Fe2Co3Ni3 (P4mm, #99) was studied in GGA-PBEsol, where its magnetic moment equals 1.53 μB per atom.
TiSiCSn (R3m, #160) was studied in vdW-DF-cx, where its magnetic moment equals 0.04 μB per atom.
ErCo4Si (P-6m2, #187) was studied in GGA-PBE, where its magnetic moment equals 1.15 μB per atom.
FeCoPdNi (Pmmm, #47) (ε = -3% along [100], all other strain components zero) was studied in GGA-PBEsol, where its magnetic moment equals 1.35 μB per atom. When unstrained Fe0.25Co0.25Ni0.25Pd0.25 (alloy, Fm-3m) is measured, the saturation moment per atom is 1.478 μB (magnetization isotherm at 50 K).